Calculated properties

Crystal	Symmetry	Theory	Remark	Result	observed
(130) CoW2ScB3 surface	Cmcm, orthorhombic	r²SCAN	-	work function 4.4 eV	-
Ni3YLa6Ca2N9	C2/m, monoclinic	r²SCAN	-	density 6.14 g/cm³; energy above competing phases 33 meV/atom; cohesive energy 5.49 eV/atom; states at Fermi level 0.30 per eV per atom	-
Ni4MnTi2Sb4	I-42m, tetragonal	r2SCANh	-	density 7.22 g/cm³; energy above competing phases 75 meV/atom	-
Ba8W8C15	P1	r2SCAN+rVV10	-	energy of formation 0.0 eV per atom	-
CoFeTi4	F-43m, cubic	r²SCAN	-	shear modulus 51 GPa; Young's modulus 135 GPa	-
Mo3Ga2N6	P6_3/mcm, hexagonal	r²SCAN	-	net moment 0.0 μB per atom	-
Zn2Ir2Mn4C	P4/mmm, tetragonal	r2SCAN with spin-orbit coupling in second variation	-	orbital moment of the most magnetic atom in r2SCAN 0.026 μB	-
CoMnB2	Amm2, orthorhombic	r²SCAN	-	density 6.82 g/cm³; cohesive energy 5.40 eV/atom; states at Fermi level 0.399 per eV per atom	-
CaMn8O16	Pc	r2SCAN+U	the magnetic order is undecided	largest atomic moment 3.27 μB; magnetisation 0.00 T; lead of parallel spins over the best other order -1 meV per magnetic atom	-
TiRu3B2	Pm	r²SCAN	-	energy of formation -0.6 eV per atom	-
MgRb2Br4	I4/mmm, tetragonal	r2SCAN+rVV10	-	energy of formation -1.9 eV per atom	-
V4LiO4F	I4/m, tetragonal	r2SCAN+U	-	energy of formation -2.2 eV per atom	-
Bi2Ni3S2	P1, triclinic	r2SCAN+rVV10	-	energy of formation -0.2 eV per atom	-
Mo3ZnO7	R3, rhombohedral	r²SCAN	-	density 6.24 g/cm³; energy above competing phases 76 meV/atom; cohesive energy 5.44 eV/atom	-
spinel Fe2ZnO4	Fd-3m, cubic	r2SCAN+U	-	bulk modulus 184 GPa	bulk modulus 166 GPa (normal spinel, powder)
Hg3Tl2PoTe3	P-1, triclinic	r2SCAN+rVV10	-	shear modulus 12 GPa; Young's modulus 31 GPa	-